Calculated properties

MACE-MPA-0 (machine-learned potential) predicts that Ti2Mn3Te4 (space group Cm) has a volume per atom of 21.8 A^3/atom.

MACE-MPA-0 (machine-learned potential) gives AlIn2N2P (space group Imm2) a bulk elastic modulus of 101 GPa.

As measured, LiAg3Ru2O6 (C2/m) has a band gap of 0.1 eV (powder, optical conductivity). DFT-PBEsol predicts that LiAg3Ru2O6 (space group C2/m, no. 12) has a computed energy gap of 0.00 eV.

MS-PBEl gives an Ag-for-Au substitution (AgAu) in Fr4AuBr3 (space group Cmmm, no. 65) (1 out of 4) a computed maximum gap around the Fermi energy of 2.495 eV and a computed energy gap between occupied and unoccupied states of 2.495 eV.

DFT-PBEsol predicts that CdHg2Te3 (space group F222, no. 22) has a density of states N(E) averaged over approximately E_F ± 0.4 eV of 0.369 states/eV per atom.

r²SCAN+rVV10+SOC gives CsCl-type TiRu a density of states N(E) averaged over approximately E_F ± 0.4 eV of 0.247 states/eV per atom.

DFT-PBEsol gives Si substituting for Al (next to 4 Sb) in In2AlAsSb2 (space group P3m1) (25% Si) a computed energy gap between occupied and unoccupied states of 0.000 eV.

rMS-RPBEl predicts that a neutral Zn-on-Ir antisite (ZnIr) in Sc4IrNi2Zn (space group R-3m, no. 166) (periodic cell with 32 atoms) has a density of states N(E) averaged over approximately E_F ± 0.4 eV of 0.642 states/eV per atom.